Computed values

With PBEsol+D3(BJ), we obtain for InGaAl2O6 (space group R32, #155) (R32 order with 100% unlike pairs) (remark: doubtful) a hole effective mass m_h* harmonically averaged over directions of 2.946 m_e. With rigid-ion Morse (force field), we obtain for Cu2ZnSnO4 (space group P-3m1) (remark: without LO-TO splitting) a highest Γ-point phonon frequency of 1012 cm^-1. Calculations on Li3Bi (space group P63/mmc, #194) (-2.4% uniaxial strain along [0001], other dimensions held) with PBE0 yield a computed minimum direct energy gap of 2.243 eV. Calculations on FeSi (space group P213, #198) (on the lattice of RuSi) with DFT-PBE yield a magnetization M of 0.52 μ_B/atom. As measured, unstrained FeSi (phase not stated) has a saturation moment per atom of 0.1 μB (5 K, disordered alloy, per Fe atom, magnetisation measurements). With DFT-PBE, we obtain for delafossite CuInO2 (space group R-3m, #166) (-1.6% biaxial strain in the (10-10) plane) a volume per atom of 14.0 Å³/atom. Experimentally, unstrained CuInO2 (R-3m) has a volume of 13.60 Å³/atom (diffraction). With DFT-PBE, we obtain for SrCaC2O6 (space group Pmc21, #26) (+0.75% biaxial strain in the (001) plane) a volume per atom of 12.9 Å³/atom. As measured, unstrained SrCaC2O6 (Pmc21) has a volume of 12.24 Å³/atom (diffraction). With SevenNet-l3i5 (machine-learned potential), we obtain for Ti6GaAs (space group P-6m2, #187) an incompressibility of 139 GPa. Calculations on CaPbGe2O6 (space group P4/mmm, #123) with DFT-PBEsol yield a ρ of 7.440 g/cc, an average distance from each atom to its closest neighbor of 2.049 Å, a unit-cell parameter a of 5.367 Å, a unit-cell parameter c of 3.785 Å and a mean distance between the calcium site and the 12 closest atoms of 2.654 Å. With DFT-PBE, we obtain for Sb2TiScO6 (space group Pmm2, #25) an average DOS within approximately ±0.2 eV of the Fermi level of 0.293 states/eV per atom, a spin polarization ratio near the Fermi energy of 44.66 % and a maximum spin magnetic moment on a single atom of 0.250 μB. Calculations on GaB5N5P (space group P3m1, #156) with GFN1-xTB (tight binding) yield a volume per atom of 10.1 Å³/atom. Calculations on HfZrN2 (space group P-6m2, #187) (+2.4% uniaxial strain along [0001]) with DFT-PBE yield a unit-cell parameter a of 3.158 Å, a unit-cell parameter c of 5.602 Å, a ρ of 10.22 g/cc, an average distance from each atom to its closest neighbor of 2.291 Å, a minimum distance from N to its nearest neighbors of 2.283 Å and a largest N–ligand distance in the first coordination shell of 2.315 Å. With PET-OMat-S (machine-learned potential), we obtain for quartz-type GeO2 (+1% biaxial strain in the (10-10) plane) an elastic strain energy of 0.827 meV atom⁻¹ and a mean in-plane normal stress in the tension-positive convention of 0.888 GPa. With r²SCAN+SOC, we obtain for a nanosheet of MgSiTe3 (remark: doubtful) an electron work function of 5.70 eV. Calculations on a sheet of WSe2 with DFT-PBEsol yield a unit-cell parameter a of 3.270 Å, an average distance from each atom to its closest neighbor of 2.523 Å and an out-of-plane distance between the outermost atoms of 3.349 Å. With DFT-PBEsol, we obtain for Sc2Y2AlN5 (space group R3m, #160) a volume per atom of 11.8 Å³/atom. Calculations on a nanosheet of HgZnCl4 with DFT-PBEsol yield a CBM depth below vacuum of 4.77 eV. Calculations on KLaTi2O6 (space group I-42m, #121) (+2% uniaxial strain along [001], other dimensions held) with DFT-PBEsol yield an elastic strain energy of 4.302 meV atom⁻¹ and a stress along the uniaxial loading direction (positive for tension) of 6.087 GPa. Calculations on Li2TaSbO6 (space group R3, #146) with DFT-PBEsol yield a C33 of 268.0 GPa, a C44 of 117.9 GPa, a polycrystalline Poisson's ratio ν (Hill average) of 0.204, a v_L (polycrystal) of 6.433 km/s, a shear sound speed (polycrystalline) of 3.923 km/s and a Debye temperature from elastic constants of 587.5 K. With DFT-PBEsol, we obtain for Pt an average DOS within approximately ±0.2 eV of the Fermi level of 1.780 states/eV per atom, an average v_F of 4.393 10⁵ m/s, an arithmetic mean of the Voigt and Reuss shear moduli of 66.73 GPa, a Young's modulus (Voigt–Reuss–Hill average) of 186.0 GPa, a C11 of 362.4 GPa and a C12 of 257.8 GPa. Experimentally, it has a shear modulus of 63.12 GPa (298 K), a Young's modulus of 173 GPa (293 K, 99.9% Pt), a C11 of 346.7 GPa (cubic, single crystal) and a C12 of 245.8 GPa (single crystal, 300 K, inelastic X-ray scattering). Calculations on Pr2Cu9Mn3P7 (space group Pm) with DFT-PBE yield a volume per atom of 14.6 Å³/atom. Measurements on Pr2Cu9Mn3P7 (P-6) find a volume of 14.78 Å³/atom (173 K, diffraction). Calculations on CaTaO3 (space group I4/mcm, #140) with DFT-PBE yield a volume per atom of 12.7 Å³/atom. Calculations on BiTeCl (space group P63mc) with PBE+D3(BJ) yield a volume per atom of 32.4 Å³/atom. With SevenNet-l3i5 (machine-learned potential), we obtain for Sr2GaNbO6 (space group P4/mmm, #123) (remark: without LO-TO splitting) a highest Γ-point phonon frequency of 730 cm^-1. Calculations on Y2ZrSiO7 (space group Cm, #8) with BLYP+U yield an electron effective mass m* of 0.52 m_e.